According to GW (G₀W₀@PBE), HgGeSe2 in #31 ((001) in-plane biaxial strain of +2.4%) (remark: doubtful) has a calculated bandgap of 0.80 eV. At the GW (G₀W₀@PBE) level, ordered Sc0.5In0.5N in #123 shows a calculated bandgap of 0.93 eV. At the HSE06+D3(BJ) level, Li2La2SnSi2 in #36 shows a calculated bandgap of 0.00 eV. According to DFT-PBE, Ge3C2 in #8 (+1.5% biaxial strain parallel to (001), zero out-of-plane strain) has a calculated bandgap of 0.00 eV. According to PBE0@PBE, Ca4CBr4 in I4/mmm has a calculated bandgap of 1.64 eV. At the DFT-PBEsol level, TaVCN in #157 (ε_[11-20] = -1.5%, uniaxial) shows a calculated bandgap of 0.00 eV. According to DFT (r2SCAN), ZrSi2N4 in #160 has a calculated bandgap of 2.58 eV. At the DFT-PBEsol level, Ge3Si3N8 in Cc (+4.5% shear strain between [010] and [001]) shows a calculated bandgap of 3.26 eV. According to DFT-PBEsol, Pb2ZrSnO6 in #123 has a calculated bandgap of 2.15 eV. According to DFT-PBE, YSc2AlN4 in #119 has a calculated bandgap of 0.38 eV. At the PBE0@PBE level, ordered Na0.6Li0.4Cl in #12 shows a calculated bandgap of 7.36 eV. At the DFT-PBE level, TaV2C3 in #187 (in the TaNb2C3 lattice) shows a calculated bandgap of 0.00 eV. According to DFT-PBE, La4LuSc3O12 in #2 ([010]–[100] shear strain: +4.5%) has a calculated bandgap of 3.79 eV. At the DFT (LDA) level, SrAl2HfO6 in #155 (at a pressure of 12 GPa) shows a calculated bandgap of 3.85 eV. According to HSEsol, cubic perovskite silver tantalate (+4.5% biaxial strain parallel to (001), zero out-of-plane strain) has a calculated bandgap of 3.04 eV. At the hybrid DFT (HSE06) level, AlB2As3 in #164 (at a pressure of 1 GPa) shows a calculated bandgap of 0.00 eV. At the DFT (LDA) level, ordered MoS0.75Te1.25 in #6 ((001) in-plane biaxial strain of +3%) shows a calculated bandgap of 0.00 eV. According to DFT-PBEsol, CoNi3Si8 in #65 (ε_[010] = +0.8%, uniaxial) has a calculated bandgap of 0.00 eV. According to DFT-PBE, CuAu-ordered GaAs0.5P0.5 in #115 ((001) in-plane biaxial strain of +3%) has a calculated bandgap of 0.39 eV. As measured, unstrained GaAs0.5P0.5 (alloy, F-43m) has a band gap of 2.0 eV (300 K). According to optB88-vdW, MgZnAl4O8 in F-43m (+1.5% biaxial strain in the (111) plane) has a calculated bandgap of 4.40 eV. At the DFT-PBE level, HfZrNiP in #11 shows a calculated bandgap of 0.00 eV. At the GFN1-xTB (tight binding) level, TaSi5Ge6 in #115 shows a calculated bandgap of 0.00 eV. According to HSE06@PBE, InAlO3 in #194 (at a pressure of 9 GPa) has a calculated bandgap of 4.09 eV. At the WC level, La2GaYO6 in R-3 shows a calculated bandgap of 4.23 eV.